α-Ca
functional: r2SCAN
volume: 43.3 Å³/atom
expt.: volume 43.34 Å³/atom (diffraction)

Ga7FeSe8 (P3m1, trigonal), close pair
functional: optB88-vdW
remark: doubtful: the moment doesn't fit the electron count, so bands are partly filled on this k-mesh
net spin moment of the cell: 6.123 μB
largest spin moment on one atom: 2.672 μB

MoSe2 (Cm, monoclinic)
functional: PBE+D3(BJ)
volume: 19.7 Å³/atom

GaInO3 (R3c)
functional: SevenNet-l3i5 (machine-learned potential)
volume: 11.5 Å³/atom
expt.: GaInO3 (P63/mmc): volume 11.42 Å³/atom (diffraction)

ordered CsI0.5Br0.5 (P4/mmm, tetragonal)
functional: r2SCAN
volume: 54.6 Å³/atom

CsCl-type FeAl
functional: PBE
lattice constant a: 2.883 Å
expt.: a = 2.9 Å (CsCl type)

ordered InP0.5Sb0.5 (11-20) surface (R3m, rhombohedral), 4.4 Å film
functional: SevenNet-0 (machine-learned potential)
surface energy: 0.30 J/m2

B2 MgAu (Pm-3m)
functional: PBEsol
lattice constant a: 3.261 Å
density: 10.60 g/cm³
mean distance to the nearest neighbour: 2.824 Å
shortest distance between two atoms: 2.824 Å
expt.: a = 3.259 Å (CsCl type)

InSn (010) surface (C2/m, monoclinic), 11.5 Å film
functional: PBE
remark: doubtful: it includes the strain energy of another functional's geometry
surface energy: 0.28 J/m2

InGa5P6 (P1), neutral P vacancy (site 3 of 6), 24-atom cell
functional: PBE
mean outward shift of the defect site's first shell of neighbours: -0.116 Å
largest shift of a host atom: 0.493 Å

Y2Re2AlSb (Amm2)
functional: PBEsol
volume: 20.5 Å³/atom

NbSSe (P63mc), sheet, 3 layers
functional: PBE
remark: doubtful
work function: 5.61 eV

CuAl2-type AgIn2 (101) surface, 10.8 Å film
functional: revPBE
remark: doubtful: it includes the strain energy of another functional's geometry
surface energy: 0.32 J/m2

Ni2TlS2 (I4/mmm)
functional: r2SCAN
volume: 18.2 Å³/atom
expt.: volume 18.36 Å³/atom (diffraction)

HfAgGa2 (P4/mmm), Pt substituting for Ag, 25% Pt
functional: PBE
density of states within about 0.4 eV of the Fermi level: 0.405 states/eV per atom

Co2PtPd (Pmmm), (110) surface, 4.4 Å film
functional: PBE
density of states within about 0.2 eV of the Fermi level: 1.329 states/eV per atom
spin polarisation near the Fermi level: -77.16 %
largest spin moment on one atom: 2.011 μB

Sb2Te3, Br substituting for Te (6-fold site) in a sheet, 16.7% Br
functional: PBE+D3(BJ)
work function: 3.95 eV

ordered Mg0.25Cd0.25Zn0.5S (11-20) surface (P3m1, trigonal), 5.9 Å film
functional: PBE+D3(BJ)
ionization energy: 6.13 eV

ordered Sn0.25Ge0.375Si0.375 (Pm, monoclinic)
functional: PBEsol
calculated gap between filled and empty levels: 0.000 eV

alpha-quartz GeO2 (P3221), (0001) surface, 5.8 Å film
functional: HSE06
calculated band gap: 3.48 eV
expt.: bulk GeO2 (hexagonal, quartz type, P3121): band gap 6.6 eV

ZrSiC2 (11-20) surface (R3m, rhombohedral), 9.9 Å film
functional: PBE0@PBE
ionization energy: 4.34 eV

Cs2Pb2Br5Cl (I4/mmm)
functional: r2SCAN
density: 4.528 g/cm³
mean distance to the nearest neighbour: 3.164 Å
lattice constant a: 8.400 Å
lattice constant c: 11.59 Å
mean distance from Br to its 2 nearest neighbours: 2.969 Å
mean distance from Cl to its 2 nearest neighbours: 2.833 Å

ordered LiZnAs0.5P0.5 (P-4m2, tetragonal)
functional: LDA
volume: 15.6 Å³/atom

ordered InSe0.5Te0.375S0.125, free-standing 2D crystal
functional: HSE06
remark: doubtful: it includes the strain energy of another functional's geometry
energy of mixing from In2SeS and In2SeTe as such sheets: -2.018 meV/atom